Formula, Symmetry, Method, Remark, ΔH_f [eV atom⁻¹], expt.
InGaS2, R3m, PBE+D3, -, -0.67, -
PtGe, P63mc, LDA, -, -0.21, PtGe (Pnma): formation enthalpy = -91 kJ/mol (by direct synthesis calorimetry)
KTl2MnF6, P-1, PBE+U, -, -2.59, -
Rh2NiCu2, "Immm, #71", TPSS, doubtful: it includes the strain energy of another functional's geometry, 0.08, -
PtBi4, P4/nbm, PET-OMat-S (machine-learned potential), -, -0.10, -
KAgBr2, "P-3m1, #164", rSCAN, doubtful: it includes the strain energy of another functional's geometry, -1.24, -
H-phase Ti2CS, -, optB88-vdW, -, -1.47, -
WBiI, "P-6m2, #187", PBEsol, doubtful: it includes the strain energy of another functional's geometry, 0.51, -